Computed values

Crystal; Space group; Case; observed; Functional; Remark; Result
ZrRh; Pm-3m, no. 221; -; -; DFT (PBEsol); -; "density of states within about 0.2 eV of the Fermi level 0.930 states/eV per atom; mean Fermi velocity 5.607 10⁵ m/s"
KNbO3; P4mm; +1.6% uniaxial strain along [100]; -; HSE06 hybrid DFT; -; calculated smallest direct gap 3.708 eV
Sc2InBN4; P2/m, no. 10; -; -; rev-vdW-DF2; -; mean electron effective mass 0.29 m_e
AgCrO2; C2/m, no. 12; -2% isotropic strain within the (100) plane; -; DFT (PBEsol); -; mean electron effective mass 0.76 m_e
BaTiO3; Amm2, no. 38; -; BaTiO3 (tetragonal, P4mm): band gap = 3.3 eV; HSE03; -; calculated band gap 3.33 eV
Si2CrMo2N5; R3m; -; -; HSE06 hybrid DFT; not the ground state; calculated band gap 0.00 eV
wolframite-type FeWO4; -; -; -; BLYP; -; calculated band gap 0.00 eV
anatase-type ZrO2; -; -; -; PET-OMAD-S (machine-learned potential); -; "elastic constant C11 320.0 GPa; elastic constant C12 105.8 GPa; elastic constant C13 136.8 GPa; elastic constant C33 205.1 GPa; elastic constant C44 0.16 GPa"
Cs2NaLaF6; Fm-3m, no. 225; -; -; DFT (PBE); doubtful; lowest optical phonon at the zone centre (negative if imaginary) 13.52 cm⁻¹
ZrPtS2Se2; -; sheet, ε_biax = +1.6% in plane; -; HSE06@PBE; doubtful; ionization energy 6.38 eV
alabandite (MnS); -; +2.4% isotropic strain within the (001) plane; unstrained MnS (α, Fm-3m): ordered moment = 5 μB (for Mn, low temperature, neutron diffraction); revPBE; not the ground state; "density of states within about 0.2 eV of the Fermi level 0.440 states/eV per atom; mean Fermi velocity 5.009 10⁵ m/s; spin polarisation near the Fermi level 10.51 %; largest spin moment on one atom 4.248 μB"
Sn3SiO8; R-3, no. 148; -; -; rigid-ion Morse (force field); -; "elastic constant C44 100.6 GPa; Poisson's ratio (Hill average) 0.304; longitudinal speed of sound in a polycrystal 7.593 km/s; transverse speed of sound in a polycrystal 4.026 km/s; elastic Debye temperature 616.1 K"
Bi2Sb2Se3Te3; Cm, no. 8; under +1.12% shear between [001] and [010]; -; PBE+D3(BJ); -; "energy relative to the unstrained cell 0.334 meV/atom; shear stress 0.312 GPa"
InGa3Te4; P3m1, no. 156; -1.6% isotropic strain within the (0001) plane; -; PBE+D3(BJ); -; "lattice constant a 4.067 Å; lattice constant c 16.97 Å; density 5.701 g/cm³; mean distance to the nearest neighbour 2.617 Å; shortest distance from In to its first shell of neighbours 2.604 Å; longest distance from In to its first shell of neighbours 2.800 Å"
Ti2NbTa2C5; R3m, no. 160; at 1.5 gigapascals; -; r2SCAN meta-GGA; -; density of states within about 0.2 eV of the Fermi level 0.283 states/eV per atom
Zr3Ta5C8; R-3m, no. 166; -; -; rSCAN; -; density of states within about 0.4 eV of the Fermi level 0.263 states/eV per atom
ZrCu; Pm-3m; +1.5% biaxial strain in the (001) plane; -; CHGNet 0.3.0 (machine-learned potential); -; volume 17.7 Å³/atom
Ba2LaTaO6; Pmm2; -; -; HSE06 hybrid DFT; -; calculated smallest direct gap 4.767 eV
Na2Mn2AsSb; P4mm, no. 99; -2.25% isotropic strain within the (001) plane; -; LAK; -; net magnetic moment 0.00 μB/atom
BiOCl; Pnma, no. 62; -; BiOCl (tetragonal, P4/nmm): formation enthalpy = -366.9 kJ/mol (298 K); DFT-LDA; -; formation energy -1.61 eV/atom
orthorhombic TiNiSi; Pnma; -1.5% biaxial strain in the (010) plane; TiNiSi (Pnma): a = 6.139 Å (powder, Guinier X-ray diffraction, on the paper's own axes); DFT (PBEsol); -; "lattice constant a 6.001 Å; lattice constant b 3.677 Å; lattice constant c 6.848 Å; density 5.918 g/cm³; mean distance to the nearest neighbour 2.371 Å; shortest distance from Si to its first shell of neighbours 2.281 Å"
Zr5CuSn3; P63/mcm, no. 193; uniaxial [11-20] strain of -3%; -; PET-OMAD-S (machine-learned potential); -; "energy relative to the unstrained cell 10.44 meV/atom; uniaxial stress, positive in tension -5.557 GPa"
L12 Pd3Sn; Pm-3m; -; -; MS2; -; formation energy -0.59 eV/atom
Y2O3; P42/mcm, no. 132; -; Y2O3 (cubic, Ia-3): formation enthalpy = -1905 kJ/mol (thermochemical tables); DFT-LDA; -; formation energy -3.60 eV/atom